Calculated properties

r²SCAN gives orthorhombic LaY$_{2}$Mg$_{3}$Ir$_{2}$Pd (space group Amm2) a bulk elastic modulus of 86 GPa.
r²SCAN predicts that tetragonal BaRh$_{2}$B$_{2}$ (space group I4/mmm) has a bulk elastic modulus of 98 GPa.
r²SCAN gives monoclinic Zr$_{6}$C$_{5}$ (space group C2/c) a bulk elastic modulus of 192 GPa.
r²SCAN gives hexagonal SmCuAl (space group P-62m) a bulk elastic modulus of 82 GPa.
r²SCAN gives Cs2MgH4 (space group Pnma) a bulk elastic modulus of 13 GPa.
r2SCAN+rVV10 predicts that köttigite (Zn$_{3}$(AsO$_{4}$)$_{2}$·8H$_{2}$O) has a bulk elastic modulus of 51 GPa.
r²SCAN gives triclinic Ga$_{3}$Al$_{2}$ (space group P-1) a bulk elastic modulus of 69 GPa.
r²SCAN gives tetragonal Fe$_{4}$Pt$_{5}$Au (space group P4/mmm) a bulk elastic modulus of 210 GPa.
r²SCAN predicts that hexagonal Mg$_{2}$Ni$_{3}$Zn (space group P6$_{3}$/mmc) has a bulk elastic modulus of 122 GPa.
r²SCAN predicts that rhombohedral ScIr$_{3}$Si$_{7}$ (space group R-3c) has a bulk elastic modulus of 195 GPa.
r²SCAN predicts that NbMoRh6 (space group P-6m2) has a bulk elastic modulus of 285 GPa.
r²SCAN gives rhombohedral Cr$_{3}$Mn$_{2}$Ga$_{2}$ (space group R-3m) a bulk elastic modulus of 92 GPa.
r²SCAN predicts that trigonal LaAlTeO$_{6}$ (space group P-31c) has a bulk elastic modulus of 150 GPa.
Experimentally, LiCl (Fm-3m) has a bulk modulus of 35.4 GPa (4.2 K). r²SCAN predicts that rock-salt LiCl has a bulk elastic modulus of 35 GPa.
r²SCAN predicts that orthorhombic Mg$_{5}$Ag$_{2}$ (space group Ibam) has a bulk elastic modulus of 53 GPa.
r²SCAN predicts that Sr2Ca3Mg4 (space group P-3m1) has a bulk elastic modulus of 22 GPa.